DFT results

| compound | symmetry | system | functional | calculated bandgap [eV] | lab value |
|---|---|---|---|---|---|
| α-BeCl2 | Ibam | - | rSCAN | 7.06 | - |
| BaMgGe | - | (100) film, about 12 Å thick, with In for the outermost Mg | HSE06 | 0.00 | - |
| BiSbS3 | P21/m | sheet, 2 layers | HSE06@PBE | 1.16 | - |
| monoclinic Be2Zn3SeSTe3 | Pm | - | PBEsol | 0.56 | - |
| orthorhombic PbSiGe2 | Pmm2 | - | LDA | 0.00 | - |
| beta-LiAsSe2 | - | (010) slab, 8.1 Å thick | PBE | 0.75 | bulk LiAsSe2 (Cc): band gap 1.06 eV (powder) |
| monoclinic ScBiSb2Te6 | Cm | two-dimensional crystal, 2 ML | r²SCAN+rVV10 | 0.55 | - |
| rutile GeO2 | P4_2/mnm | (100) slab, 11.2 Å thick | RPBE | 1.69 | bulk GeO2 (rutile, P42/mnm): band gap 4.68 eV |